Simulation summary

[PBE0] orthorhombic Rb2SnBr3I3 (Fmm2): calculated electronic band gap = 1.9 eV
[DFT (r2SCAN)] (001)-oriented monoclinic YNbO4 surface (P2/c), 5.3 Å thick film: calculated electronic band gap = 4.6 eV [observed: bulk YNbO4 (monoclinic fergusonite, C2/c): band gap 4.55 eV (powder, UV-vis diffuse reflectance)]
[DFT (r2SCAN)] trigonal Ga3AlIn2N6 (P31m): calculated electronic band gap = 1.7 eV
[DFT (PBEsol)] (11-20)-oriented rhombohedral ordered Sn0.25Si0.75 surface (R3m), 6.1 Å thick hydrogen-passivated film: calculated electronic band gap = 1.4 eV
[DFT (PBE)] hexagonal NbO2 (P63/mmc), atomically thin sheet, 3-layer: calculated electronic band gap = 0.0 eV [observed: bulk NbO2 (I41/a): band gap 0.88 eV]
[GW (G0W0@PBE)] cubic SrTiO3 (Pm-3m): calculated electronic band gap = 3.4 eV [observed: band gap 3.2 eV (298 K)]
[DFT (r2SCAN)] PdAu, (001) film, about 12 Å thick ({111} on the underlying cubic axes), with Pt for the outermost Pd: calculated electronic band gap = 0.0 eV
[DFT (PBEsol)] (10-10)-oriented wurtzite InAs surface (P63mc), 3.7 Å thick film: calculated electronic band gap = 1.4 eV [observed: InAs (wurtzite, P63mc): band gap 0.48 eV (nanostructure, 10 K, polarized photocurrent spectroscopy)]
[DFT (PBE)] monoclinic MgCd2SeTe2 (Cm): calculated electronic band gap = 1.0 eV
[PBE+D3+SOC] NaGa3 (Fm-3m): calculated electronic band gap = 0.0 eV
[HSE06@PBE] (100)-oriented orthorhombic CsCNO surface (Pnma), 11.7 Å thick film: calculated electronic band gap = 5.7 eV
[DFT (PBE)] monoclinic ordered Mg0.5Zn0.5Br2 (P2/m), atomically thin sheet, 1 layer thick: calculated electronic band gap = 3.5 eV